DFT results

According to HSE06, PbSnTeSe (space group Pmm2) (-1% uniaxial strain along [100]) has a lattice constant a of 4.369 Å, a length of lattice vector b of 6.284 Å, a lattice parameter c of 9.164 Å, a density ρ of 7.029 g/cc, a mean nearest-neighbour distance of 2.994 Å and a shortest Te–neighbor distance in the first coordination shell of 3.060 Å. According to HSE06, PbSiGe2 (space group Pmm2) (+0.75% biaxial strain in the (001) plane) has a strain energy of 0.974 meV atom⁻¹ and a mean biaxial stress (tension positive) of 0.799 GPa. At the HSE06+D3 level, PSF3 (space group Pmn21) (at 8 GPa) shows a theoretical minimum direct energy gap of 6.330 eV and a hole effective mass m_h* harmonically averaged over directions of 1.313 m₀. At the r²SCAN level, Mn2Pd3Ni (space group C2/m) (-0.8% uniaxial strain along [010]) shows a distance from manganese to the furthest atom in its first coordination sphere of 2.986 Å. In the lab, C38H22 (P21/c) shows a volume of 10.64 Å³/atom (173 K, diffraction). According to PET-OMat-S+D3(BJ) (machine-learned potential), C38H22 (space group P21/c) has an atomic volume of 10.5 Å³/atom. At the PBEsol level, In2Ge2S7 (space group Fd-3m) shows an atomic volume of 20.3 Å³/atom. According to HSE06, Co2Cu3Al3 (space group Pmmm) has a near-Fermi-level density of states (DOS, window half-width ≈ 0.2 eV) of 0.211 states/eV per atom, a spin polarization near the Fermi level of -6.20 % and a maximum spin magnetic moment on a single atom of 1.697 μB. At the PET-OMAD-S (machine-learned potential) level, AgSnTlS3 (space group Cmcm) (+1.6% biaxial strain in the (001) plane) shows an atomic volume of 23.3 Å³/atom. At the PBEsol level, Mg2Cd5STe6 (space group Cm) (-1% uniaxial strain along [010]) shows an electron effective mass m* of 0.10 m₀. When unstrained TiS2 (P-3m1) is measured, the refractive index is 3.7. At the PBEsol level, spinel TiS2 (+1.12% shear strain between [001] and [110]) shows a reflectance R at λ = 589 nm of 37.72 %, an index of refraction at 589 nm of 2.221, a k (589 nm) of 1.972, an index of refraction at 193 nm of 1.110 and a k (193 nm) of 1.825. At the LDA level, Pd7Al3 (space group C2/m) (remark: doubtful: it includes the strain energy of another functional's geometry) shows a formation enthalpy of -0.78 eV atom⁻¹. According to HISS, Y3PdNiCuSi3 (space group P-6) has a near-Fermi-level density of states (DOS, window half-width ≈ 0.2 eV) of 0.214 states/eV per atom. According to PBEsol+SOC, TiCrN (space group P4/nmm) has a near-Fermi-level density of states (DOS, window half-width ≈ 0.2 eV) of 0.593 states/eV per atom. According to PET-OMat-S (machine-learned potential), zinc-blende MgSe (space group F-43m) (-3% biaxial strain in the (001) plane) has a strain energy of 7.151 meV atom⁻¹ and a mean biaxial stress (tension positive) of -1.484 GPa. At the PBEsol level, Co2Pt3Cu2 (space group R3m) (remark: doubtful) shows a lattice constant a of 2.662 Å, a lattice parameter c of 44.31 Å, a density ρ of 15.20 g/cc and a mean nearest-neighbour distance of 2.550 Å. According to BEEF-vdW, BiSb (space group R3m) has a Hill-averaged shear modulus G_H of 14.56 GPa, a Hill-averaged Young's modulus of 36.89 GPa, an elastic constant C11 of 68.99 GPa, an elastic constant C12 of 20.93 GPa, an elastic constant C13 of 17.04 GPa and an elastic constant C33 of 23.89 GPa. At the r²SCAN level, ordered NaBa0.5Sr0.5BO3 (space group C2/m) (C2/m order with 60% unlike pairs) shows an electron effective mass m* of 0.55 m₀. At the rVV10 level, Mo2TaVSe8 (space group Pmm2) shows a formation enthalpy of -0.62 eV atom⁻¹. At the SevenNet-0 (machine-learned potential) level, VTaFe4 (space group F-43m) shows a Hill-averaged shear modulus G_H of 58.23 GPa, a Hill-averaged Young's modulus of 155.4 GPa, an elastic constant C11 of 230.2 GPa, an elastic constant C12 of 119.1 GPa, an elastic constant C44 of 60.09 GPa and a Voigt-Reuss-Hill Poisson ratio ν_VRH of 0.334. According to PBEsol, Y2Co4Si3P (space group P4mm) (+1% uniaxial strain along [110]) has a near-Fermi-level density of states (DOS, window half-width ≈ 0.2 eV) of 0.628 states/eV per atom, a spin polarization near the Fermi level of 15.91 %, a maximum spin magnetic moment on a single atom of 0.366 μB, a strain energy of 0.837 meV atom⁻¹ and a stress along the uniaxial loading direction (positive for tension) of 2.097 GPa. At the PBEsol level, Ti15Cd6Bi2As (space group Fmmm) (remark: without LO-TO splitting) shows a highest Γ-point phonon frequency of 268 cm⁻¹. According to TASK, filled β-cristobalite-type CsTaN2 (space group Fd-3m) has an electron effective mass m* of 0.38 m₀. According to PBEsol, MnCo (space group Cmmm) (remark: not the ground state; doubtful) has a bulk modulus K of 183 GPa. According to r²SCAN, V2CuGe (space group Ama2) (remark: doubtful) has a near-Fermi-level density of states (DOS, window half-width ≈ 0.2 eV) of 0.814 states/eV per atom. According to r²SCAN, ScGeIO6 (space group P312) (remark: doubtful: the cell's symmetry or starting geometry may have kept it from a lower structure) has a density ρ of 4.818 g/cc and a lattice constant a of 5.318 Å. According to PBEsol, Ru3Ir2Si5 (space group C2/m) has an atomic volume of 12.7 Å³/atom. At the r2SCAN+rVV10 level, RbK2Cu3P2 (space group R-3m) (+1.5% uniaxial strain along [11-20]) (remark: doubtful) shows an electron effective mass m* of 0.40 m₀. According to rev-vdW-DF2, Ta2MoTe6 (space group C2/m) (remark: doubtful) has a near-Fermi-level density of states (DOS, window half-width ≈ 0.2 eV) of 0.352 states/eV per atom. Measurements on C22F14 (P21/c) find an optical gap of 1.78 eV (film, spectroscopic ellipsometry). At the HSE06+D3 level, C22F14 (space group P21/c) (-2% biaxial strain in the (010) plane) shows a theoretical minimum direct energy gap of 1.199 eV, a strain energy of 0.631 meV atom⁻¹ and a mean biaxial stress (tension positive) of -0.459 GPa. According to PBEsol+DMFT, TaRh (space group Pm-3m) has a largest lasting magnetic moment of any d shell in the paramagnetic regime of 0.119 μB, a maximum instantaneous local moment of a d shell of 1.258 μB and a ratio of the quasiparticle effective mass to the band mass of 1.077. At the PBEsol level, LaW2SiGeC (space group P4mm) shows a near-Fermi-level density of states (DOS, window half-width ≈ 0.2 eV) of 0.418 states/eV per atom, a Hill-averaged shear modulus G_H of 114.8 GPa, a Hill-averaged Young's modulus of 285.5 GPa, an elastic constant C11 of 428.2 GPa, an elastic constant C12 of 80.24 GPa and an elastic constant C13 of 94.33 GPa. At the PET-OMat-S (machine-learned potential) level, Fe5Ni7 (space group C2/m) shows an atomic volume of 11.2 Å³/atom.